Computed values

According to MGGAC, AcFeO$_{6}$Br (P312, no. 149) has an electronic DOS in a window of about ±0.2 eV centered on the Fermi energy of 0.434 states/eV per atom, an electron spin polarization in an energy window around E$_{F}$ of -0.10 % and a largest atomic spin magnetic moment of 2.814 μ_B.

According to WC, Zr$_{2}$AuAl (I4/mmm, no. 139) has an electronic DOS in a window of about ±0.2 eV centered on the Fermi energy of 0.974 states/eV per atom and an avg. Fermi velocity v$_{F}$ of 3.967 10⁵ m/s.

At the DFT-r2SCAN level, CuAl6 (I4/mmm) shows an electronic DOS in a window of about ±0.2 eV centered on the Fermi energy of 0.335 states/eV per atom.

At the DFT-PBEsol level, BaAl2SnO6 (P4/mmm) (on the lattice of BaTi2SnO6) shows an electronic DOS in a window of about ±0.2 eV centered on the Fermi energy of 0.421 states/eV per atom.

According to DFT-r2SCAN, V$_{4}$Mn (I4/m, no. 87) has an electronic DOS in a window of about ±0.2 eV centered on the Fermi energy of 1.055 states/eV per atom, a shear modulus (VRH average) of 57.21 GPa, a Hill-averaged Young's modulus of 157.7 GPa, a C$_{11}$ of 293.4 GPa, a C$_{12}$ of 189.0 GPa and a C$_{13}$ of 158.1 GPa.

According to DFT (LDA), Rh$_{3}$Te$_{4}$ (C2/m, no. 12) has an electronic DOS in a window of about ±0.2 eV centered on the Fermi energy of 0.559 states/eV per atom.

At the DFT-r2SCAN level, Sc4Ag2HgAl (R-3m) (on the lattice of Sc4Ag2ZnAl) shows an electronic DOS in a window of about ±0.2 eV centered on the Fermi energy of 0.697 states/eV per atom, a shear modulus (VRH average) of 36.47 GPa, a Hill-averaged Young's modulus of 97.65 GPa, a C$_{11}$ of 169.6 GPa, a C$_{12}$ of 73.92 GPa and a C$_{13}$ of 58.14 GPa.

According to DFT-HSE06, Hf$_{3}$Zr$_{3}$RhSb$_{2}$ (P-62m, no. 189) has an electronic DOS in a window of about ±0.2 eV centered on the Fermi energy of 0.424 states/eV per atom.

According to rMS-RPBEl, Ti$_{2}$SiMoC$_{4}$ (C2/m, no. 12) has an electronic DOS in a window of about ±0.2 eV centered on the Fermi energy of 0.296 states/eV per atom.

At the AM05 level, Co3Ni (R-3m) (-1.5% biaxial strain in the (0001) plane) shows an electronic DOS in a window of about ±0.2 eV centered on the Fermi energy of 1.065 states/eV per atom, an avg. Fermi velocity v$_{F}$ of 3.134 10⁵ m/s, an electron spin polarization in an energy window around E$_{F}$ of -68.26 %, a largest atomic spin magnetic moment of 1.555 μ_B, a strain energy of 7.372 meV/atom and an average of the two in-plane principal stresses (tension taken as positive) of -8.938 GPa.

At the DFT-r2SCAN level, Co$_{2}$Ga$_{2}$Ge (P-3m1, no. 164) shows an electronic DOS in a window of about ±0.2 eV centered on the Fermi energy of 0.633 states/eV per atom.

According to DFT-r2SCAN, Ta$_{5}$Cr$_{4}$Mo (P4/mmm, no. 123) has an electronic DOS in a window of about ±0.2 eV centered on the Fermi energy of 0.948 states/eV per atom, a shear modulus (VRH average) of 57.67 GPa, a Hill-averaged Young's modulus of 159.8 GPa, a C$_{11}$ of 363.1 GPa, a C$_{12}$ of 162.9 GPa and a C$_{13}$ of 166.0 GPa.

At the HISS level, TaIrCo4 (F-43m) (+1.5% biaxial strain in the (001) plane) shows an electronic DOS in a window of about ±0.2 eV centered on the Fermi energy of 0.454 states/eV per atom, an electron spin polarization in an energy window around E$_{F}$ of -33.27 % and a largest atomic spin magnetic moment of 2.041 μ_B.

At the DFT-PBEsol level, Hf2GeSi2 (P4/mbm) shows an electronic DOS in a window of about ±0.2 eV centered on the Fermi energy of 0.676 states/eV per atom.

At the r²SCAN+D4 level, HgGaSSe (P6$_{3}$mc, no. 186) shows an electronic DOS in a window of about ±0.2 eV centered on the Fermi energy of 0.382 states/eV per atom.

According to DFT-PBEsol, Heusler NbCo$_{2}$Al (Fm-3m, no. 225) (under uniaxial strain of -0.5% in the [001] direction) has an electronic DOS in a window of about ±0.2 eV centered on the Fermi energy of 0.395 states/eV per atom, an avg. Fermi velocity v$_{F}$ of 2.896 10⁵ m/s, an electron spin polarization in an energy window around E$_{F}$ of 38.79 %, a largest atomic spin magnetic moment of 1.028 μ_B, a strain energy of 0.216 meV/atom and a uniaxial tensile stress (negative in compression) of -1.002 GPa. In the lab, unstrained NbCo2Al (Fm-3m) shows an ordered moment of 0.67 μB (for Co).